Computed values

crystal & space group & theory & atomic volume [A^3/atom] & measured \\
\hline
Ac2HfMgO6 & R-3 & PBE0 & 13.6 & - \\
Zn2PBr & Pna21 & HSE06 & 24.2 & - \\
As2CsDy2Ge4Ru6 & I4/mmm & r²SCAN & 20.1 & - \\
NaHgCl3 & Pnma & r2SCAN+rVV10 & 25.9 & - \\
Cr7MnN16 & P-6m2 & r²SCAN & 7.8 & - \\
CuNdSi & P63/mmc & r²SCAN & 20.3 & volume = 20.01 Å³/atom (diffraction) \\
Al2AsClS & Pmm2 & r2SCAN+rVV10 & 25.9 & - \\
O9Si4Sr & P321 & r²SCAN & 11.3 & - \\
Hg2Ir3Sc4 & R-3m & r²SCAN & 19.5 & - \\
AgBa11Lu23O48Sr & P1 & r²SCAN & 14.9 & - \\
C3Hf3NTa & Pm-3m & r²SCAN & 11.9 & - \\
wurtzite zinc monoxide & - & r2SCAN+rVV10 & 11.8 & volume = 11.90 Å³/atom (293 K, diffraction) \\
CeCoSi2 & Cmcm & r²SCAN & 16.6 & - \\
sodium cerate & C2/m & r²SCAN & 14.2 & - \\
Co2Th & R-3m & r²SCAN & 16.2 & - \\
InMg4PTe4 & Imm2 & HSE06 & 31.9 & - \\